Computed values

C15 Rh2Lu (#227)
functional: r2SCAN0
mean atomic volume: 17 Å3/atom
measured: volume = 17.04 Å³/atom (diffraction)